* GaAsO4 (space group C222_1): PBEsol (remark: without LO-TO splitting) highest optical phonon frequency at Γ 922 cm-1
* orthorhombic SiS2 (space group Ibam), +1.5% uniaxial strain along [100]: r²SCAN+D3(BJ) (remark: without LO-TO splitting) highest optical phonon frequency at Γ 626 cm-1 [lab value: unstrained SiS2 (bulk chain structure of edge-sharing tetrahedra, Ibam): highest zone-centre phonon = 630 cm⁻¹ (Raman)]
* ZrPtZn (space group P-62m): SevenNet-0 (machine-learned potential) (remark: without LO-TO splitting) highest optical phonon frequency at Γ 173 cm-1
* In3P2As (space group Imm2): LDA (remark: without LO-TO splitting) highest optical phonon frequency at Γ 331 cm-1
* A-Gd2O3, (10-10) plane strained biaxially by -2.4%: HSE06 (remark: without LO-TO splitting) highest optical phonon frequency at Γ 493 cm-1 [lab value: unstrained Gd2O3 (Ia-3): highest zone-centre phonon = 569 cm⁻¹ (powder, Raman)]
* MgGaAlO4 (space group Imma), using the MgInAlO4 cell parameters: MACE-MPA-0 (machine-learned potential) (remark: without LO-TO splitting) highest optical phonon frequency at Γ 604 cm-1
* Tl2LiIrCl6 (space group I4/m): HSE12s (remark: without LO-TO splitting) highest optical phonon frequency at Γ 337 cm-1
* Cd2PbS2Te (space group I-4m2): LDA (remark: without LO-TO splitting) highest optical phonon frequency at Γ 253 cm-1
* KF2H (space group P63/mmc): r2SCAN (remark: without LO-TO splitting) highest optical phonon frequency at Γ 1936 cm-1 [lab value: KF2H (I4/mcm): highest zone-centre phonon = 1450 cm⁻¹ (infrared absorption between 90 and 293 K)]
* alpha-SnS, uniaxial strain ε = -1% along [001]: PBEsol (remark: doubtful: it relaxed to a cell whose proportions differ from the given one's by over 8%; without LO-TO splitting) highest optical phonon frequency at Γ 275 cm-1
* Pt4Cu3 (space group R3): r2SCAN (remark: without LO-TO splitting) highest optical phonon frequency at Γ 198 cm-1
* HfFeIrIn (space group F-43m): r2SCAN (remark: without LO-TO splitting) highest optical phonon frequency at Γ 220 cm-1
* Sc3Ru2Cu (space group P4/mmm): PET-MAD-S 1.6 (machine-learned potential) (remark: without LO-TO splitting) highest optical phonon frequency at Γ 317 cm-1
* In3Ga5P2As6 (space group R3m), (0001) plane strained biaxially by +0.8%: r2SCAN (remark: without LO-TO splitting) highest optical phonon frequency at Γ 361 cm-1
* InAlPAs (space group Pmm2), (001) plane strained biaxially by +1%: PBEsol (remark: without LO-TO splitting) highest optical phonon frequency at Γ 393 cm-1
* Ta4AlW5 (space group P4/mmm), +1% biaxial strain in the (001) plane: SevenNet-0 (machine-learned potential) (remark: without LO-TO splitting) highest optical phonon frequency at Γ 315 cm-1
* Al2Si2O7 (space group C2/m): PBEsol (remark: without LO-TO splitting) highest optical phonon frequency at Γ 1220 cm-1
* Al5PAsSb3 (space group Imm2): SevenNet-l3i5+D3(BJ) (machine-learned potential) (remark: without LO-TO splitting) highest optical phonon frequency at Γ 381 cm-1
* TiMoGeC3 (space group P3m1), (0001) plane strained biaxially by +0.8%: PET-MAD-S 1.6 (machine-learned potential) (remark: without LO-TO splitting) highest optical phonon frequency at Γ 715 cm-1
* MgHg3S4 (space group I-42m): r2SCAN (remark: without LO-TO splitting) highest optical phonon frequency at Γ 337 cm-1
* ZrV4W (space group F-43m): HSE06 (remark: without LO-TO splitting) highest optical phonon frequency at Γ 316 cm-1
* CrGa (space group Cmcm): HSE12s (remark: doubtful: it relaxed to a cell whose proportions differ from the given one's by over 8%; without LO-TO splitting) highest optical phonon frequency at Γ 234 cm-1
* SrSc2O4 (space group Pnma): r2SCAN (remark: without LO-TO splitting) highest optical phonon frequency at Γ 645 cm-1
* NiTe (space group R-3m), +2% [1-100] uniaxial strain, lateral dimensions fixed: HSE06+D3(BJ) (remark: without LO-TO splitting) highest optical phonon frequency at Γ 252 cm-1
* NaLi2MoF6 (space group R-3): LC-ωPBE (remark: without LO-TO splitting) highest optical phonon frequency at Γ 535 cm-1
* Al4BSb5 (space group R3m): r2SCAN (remark: without LO-TO splitting) highest optical phonon frequency at Γ 542 cm-1
* K3Ag3Bi2 (space group R-3m): PBEsol (remark: without LO-TO splitting) highest optical phonon frequency at Γ 179 cm-1
* VCr3B2 (space group Fmm2), uniaxial strain ε = +0.8% along [001]: PET-OMat-S (machine-learned potential) (remark: without LO-TO splitting) highest optical phonon frequency at Γ 639 cm-1
* 1T-PtS2 (space group P-3m1), +2.25% shear strain between [1-100] and [0001]: HSE06+D3 (remark: without LO-TO splitting) highest optical phonon frequency at Γ 353 cm-1 [lab value: PtS2 (P-3m1): highest zone-centre phonon = 343 cm⁻¹ (film, Raman)]
* SrCuPb (space group I4_1md), using the SrCuGe cell parameters: r2SCAN (remark: without LO-TO splitting) highest optical phonon frequency at Γ 254 cm-1
* In3GaS3Se3 (space group R3), -1% biaxial strain in the (0001) plane: r2SCAN (remark: without LO-TO splitting) highest optical phonon frequency at Γ 294 cm-1
* Ca2PtAu (space group Fm-3m): r2SCAN (remark: without LO-TO splitting) highest optical phonon frequency at Γ 218 cm-1